Computed values

At the r2SCAN level, Sr2Y2O5 in Pnnm shows a density of 5.25 g/cm³, an energy above competing phases of 23 meV/atom and a cohesive energy of 6.35 eV/atom.
According to r2SCAN, the (1 0 1) face of Na2MgMn2P2F2 in I4/mmm has a surface energy of 1.0 J/m².
According to r2SCAN, Lu2MgSe4 in Fd-3m has a volume of 27 Å³ per atom.
At the r2SCAN+rVV10 level, ZrO2(CO2) in C2 (spin-paired calculation) shows a density of 3.66 g/cm³ and a cohesive energy of 6.69 eV/atom.
At the r2SCAN level, GeO2 in Fd-3m shows a density of 5.31 g/cm³, an energy above competing phases of 193 meV/atom and a cohesive energy of 4.81 eV/atom. As measured, GeO2 (phase not stated) has a density of 4.228 g/cm³ (given as specific gravity) and a cohesive energy of 340.9 kcal/mol (atomization energy per formula unit).
At the r2SCAN+rVV10 level, the (2 0 1) face of NaCdInBi2 in P2/m shows a surface energy of 0.4 J/m².
At the r2SCAN level, Li2RuNbO6 in R3 shows a shear modulus of 90 GPa and a Young's modulus of 221 GPa.
According to PBEsol, MgZnAlNbO6 in R3 has a shear modulus of 97 GPa and a Young's modulus of 250 GPa.
According to r2SCAN+U, Ni2ScRuO6 in R3 has a largest atomic moment of 1.65 μB, a magnetisation of 0.11 T and a lead of parallel spins over the best other order of -89 meV per magnetic atom.
At the PBEsol level, Ti2WMn2C2 in I4/mmm shows a largest atomic moment of 0.76 μB, a magnetisation of 0.23 T, a size of the spin polarisation at Fermi level of 31 % and a lead of parallel spins over the best other order of 18 meV per magnetic atom.
At the r2SCAN+rVV10 level, Gd2PdAuSe5 in P-1 shows a density of 7.87 g/cm³, an energy above competing phases of 100 meV/atom, a cohesive energy of 4.59 eV/atom and a states at Fermi level of 0.33 per eV per atom.
At the r2SCAN level, Pt3AlO2 in P-3m1 shows a shear modulus of 76 GPa and a Young's modulus of 206 GPa.
At the r2SCAN+U level, Mn2MoO6 in P42/mnm shows a density of 5.39 g/cm³ and a states at Fermi level of 0.179 per eV per atom.
According to r2SCAN, Y2MnNi2Si5 in Ibam has a volume of 15 Å³ per atom.
According to r2SCAN, CrNiC in Pnma has a net moment of 0.0 μB per atom.
At the r2SCAN+U level, SrNiHf2O6 in Pmma shows an energy of formation of -3.2 eV per atom.
At the r2SCAN level, L21 ScAu2In shows a volume of 19 Å³ per atom. In experiments on ScAu2In (Fm-3m), the volume is 18.73 Å³/atom (diffraction).
At the r2SCAN level, ScBN2 in I-42d shows a density of 4.05 g/cm³, an energy above competing phases of 499 meV/atom and a cohesive energy of 6.23 eV/atom.
At the r2SCAN level, TiGe2F9 in P-1 shows an energy of formation of -2.9 eV per atom.
According to r2SCAN+rVV10, IrN2O7 in P21 has an energy of formation of -0.4 eV per atom.
At the r2SCAN level, SrPd3Si5 in R3m shows a volume of 19 Å³ per atom.
At the r2SCAN level, Co5Pd3 in P4/mmm (remark: the magnetic order is undecided) shows a largest atomic moment of 2.14 μB, a magnetisation of 1.24 T and a lead of parallel spins over the best other order of 4 meV per magnetic atom.
According to r2SCAN+U, V2MoO5 in P2/c (remark: the magnetic order is undecided) has a largest atomic moment of 1.68 μB, a magnetisation of 0.00 T and a lead of parallel spins over the best other order of -9 meV per magnetic atom.
According to r2SCAN, the (2 1 0) face of Mn2NbSn in Fm-3m has a surface energy of 1.5 J/m².